Simulation summary

We ran r2SCAN+rVV10 on Bi2ScO4Cl (P4/mmm) and found that its cell volume per atom is 15 Å³/atom. We ran DFT (PBE) on orthorhombic Cs2Hg3Se4 (Ibam, orthorhombic) and found that its cell volume per atom is 35 Å³/atom. We ran r2SCAN+rVV10 on cubic ordered Cs0.5Rb0.5InI3 (Fm-3m, cubic) and found that its cell volume per atom is 44 Å³/atom. We ran DFT (PBE) on tetragonal LuFe2Co2 (I4/mmm, tetragonal) and found that its cell volume per atom is 15 Å³/atom. We ran DFT (PBEsol) on trigonal Ta2Ni9Zn (P-3m1, trigonal) and found that its cell volume per atom is 12 Å³/atom. When hexagonal K2Se2 (P-62m, hexagonal) is calculated with HSEsol, the cell volume per atom is 33 Å³/atom. When orthorhombic LiYGa (Immm, orthorhombic) is calculated with DFT (PBE), the cell volume per atom is 21 Å³/atom. We ran r2SCAN+U on tetragonal Cs2KNiF6 (I4/mmm, tetragonal) and found that its cell volume per atom is 18 Å³/atom. We ran r2SCAN meta-GGA on hexagonal OsO3 (P6/mmm, hexagonal) and found that its cell volume per atom is 14 Å³/atom. We ran r2SCAN meta-GGA on trigonal Ba3NiTa2O9 (P-3m1, trigonal) and found that its cell volume per atom is 14 Å³/atom. As measured, it has a volume of 13.53 Å³/atom (diffraction). When LiNiFeO3 (R3m) is calculated with r2SCAN meta-GGA, the cell volume per atom is 10 Å³/atom. We ran r2SCAN+rVV10 on triclinic Rb3Mo7S14F3 (P-1, triclinic) and found that its cell volume per atom is 21 Å³/atom. When hexagonal EuBeGe (P63/mmc, hexagonal) is calculated with r2SCAN meta-GGA, the cell volume per atom is 20 Å³/atom. We ran r2SCAN meta-GGA on CsAgH2 (R-3c) and found that its cell volume per atom is 24 Å³/atom. We ran r2SCAN meta-GGA on monoclinic Li5Ni3O8 (P2/c, monoclinic) and found that its cell volume per atom is 8 Å³/atom. When orthorhombic RbZnScF6 (Imma, orthorhombic) (ISPIN = 1) is calculated with r2SCAN meta-GGA, the cell volume per atom is 17 Å³/atom. When PbFCl-type GdOCl is calculated with r2SCAN meta-GGA, the cell volume per atom is 17 Å³/atom. We ran r2SCAN meta-GGA on hexagonal LiMnSe2 (P-6m2, hexagonal) and found that its cell volume per atom is 22 Å³/atom. We ran r2SCAN meta-GGA on tetragonal PtBe2 (I4/mmm, tetragonal) and found that its cell volume per atom is 10 Å³/atom. When rhombohedral Si6HBr (R3m, rhombohedral) is calculated with optB86b-vdW, the cell volume per atom is 21 Å³/atom. When orthorhombic ScHCl2 (Immm, orthorhombic) is calculated with r2SCAN+rVV10, the cell volume per atom is 21 Å³/atom. When Th6FeGe3 (Immm) is calculated with r2SCAN meta-GGA, the cell volume per atom is 26 Å³/atom. We ran r2SCAN+U on tetragonal ZnNi2Co2O5 (I4/mmm, tetragonal) and found that its cell volume per atom is 9 Å³/atom. When ZnO is calculated with r2SCAN meta-GGA, the cell volume per atom is 12 Å³/atom. Measurements on it find a volume of 11.90 Å³/atom (298 K, diffraction). We ran DFT-LDA on TiSiO4 (F-43m) and found that its cell volume per atom is 20 Å³/atom. When tetragonal Rb3HgF5 (P4/mmm, tetragonal) is calculated with r2SCAN meta-GGA, the cell volume per atom is 22 Å³/atom. When KNa2Cu3Te3 (P-6m2) is calculated with r2SCAN meta-GGA, the cell volume per atom is 25 Å³/atom. We ran DFT (PBE) on Lu2WOs5Si2 (P4/mbm) and found that its cell volume per atom is 16 Å³/atom. When cubic FeCo2Be (Fm-3m, cubic) is calculated with r2SCAN meta-GGA, the cell volume per atom is 10 Å³/atom. We ran r2SCAN meta-GGA on hexagonal Mn4Ni3Be3Si2 (P-6m2, hexagonal) and found that its cell volume per atom is 11 Å³/atom. We ran r2SCAN meta-GGA on hexagonal UTa3C2N2 (P63/mmc, hexagonal) and found that its cell volume per atom is 12 Å³/atom. We ran r2SCAN+rVV10 on tetragonal LiHgVO4 (P-421m, tetragonal) and found that its cell volume per atom is 14 Å³/atom.